First-principles data

Task: estimate the EAM (force field) result for Ti3MoAl2 in P-3m1, trigonal (-1.5% [0001] uniaxial strain).
Answer: total energy per atom referenced to zero strain 1.984 meV atom⁻¹ and uniaxial stress σ (positive in tension) -2.404 GPa

Task: estimate the r²SCAN+D3(BJ) result for C28H22O2S4 in P2_1/c, monoclinic (P = 1 GPa) (remark: doubtful: two programs disagree under rVV10).
Answer: length of lattice vector c 20.29 Å and relative volume variation -6.504 %
Experimentally, C28H22O2S4 (P21/c) has a = 10.771, b = 5.514, c = 20.877 Å (single crystal, 293 K, single-crystal X-ray diffraction, on the paper's own axes).

Q: What does HISS give for CuAu-I-type PtMn (+0.75% [100] uniaxial strain) (remark: doubtful: the run may have ended in a false, metastable or unconverged electronic or spin state)?
A: The D(E) averaged from about 0.4 eV below to about 0.4 eV above EF is 0.219 states/eV per atom and the maximum site-projected spin moment is 4.508 μ_B.
When unstrained PtMn (P4/mmm) is measured, the ordered moment is 4.3 μB (powder, for Mn, 295 K, neutron diffraction).

Task: estimate the HSE06+D3 result for CO2 in Pbcn, orthorhombic ((100) in-plane biaxial strain of -1.5%).
Answer: computed lowest direct band-gap energy E_dir 8.369 eV

Q: What does PET-OMAD-S (machine-learned potential) give for Ru3Pd3Al5In in Cmm2, orthorhombic?
A: The ΔEf is -0.73 eV atom⁻¹.

Q: What does GGA-PBEsol give for Li2CuAsS4 in I-42m?
A: The ΔEf is -0.61 eV atom⁻¹.

Task: estimate the GGA-PBEsol result for Rb3NbO8 in I-42m (remark: without LO-TO splitting).
Answer: highest optical phonon frequency at Γ 911 1/cm
Experiment gives it a highest zone-centre phonon of 838 cm⁻¹ (powder, Raman).

Task: estimate the HSE06@PBE result for scheelite-type CaSeO4 (lattice fixed to that of CaMoO4).
Answer: computed lowest direct band-gap energy E_dir 5.553 eV

Q: What does r²SCAN give for Y2S2Te in I4/mmm?
A: The ΔEf is -1.88 eV atom⁻¹.

Q: What does HSE06 give for Fe10MnCo in P-1, triclinic?
A: The net magnetization is 2.92 Bohr magnetons per atom.

Q: What does PET-MAD-S 1.6 (machine-learned potential) give for Ca3Au2Zn2Sb4 in P-3m1, trigonal?
A: The V/N is 25.9 Å³/atom.

Task: estimate the HSE06 result for Pb2Sn2Se3Te in P4mm, tetragonal.
Answer: computed VBM–CBM gap 0.66 eV

Task: estimate the PET-MAD-S 1.6 (machine-learned potential) result for CsZnBi in P4/nmm, tetragonal.
Answer: stiffness matrix element C44 7.63 GPa, isotropic Poisson ratio (VRH) 0.241, polycrystalline longitudinal sound velocity 2.116 km s⁻¹, transverse wave speed cT in a polycrystalline solid 1.237 km s⁻¹ and elastic-constant Debye temperature TD 123.8 K

Task: estimate the r²SCAN result for Ag2LaSbTe3S in Pm, monoclinic (lattice fixed to that of Na2LaSbTe3S).
Answer: ⟨dNN⟩ 2.762 Å and average distance from the Ag site to the atoms in its nearest-neighbour shell 3.094 Å

Q: What does SevenNet-l3i5 (machine-learned potential) give for IrPd2NiSi4 in Pm, monoclinic (remark: without LO-TO splitting)?
A: The highest optical phonon frequency at Γ is 393 1/cm.

Q: What does BEEF-vdW give for TiMo2TaSi4 in Pmm2 (remark: doubtful: it includes the strain energy of another functional's geometry)?
A: The ΔEf is -0.30 eV atom⁻¹.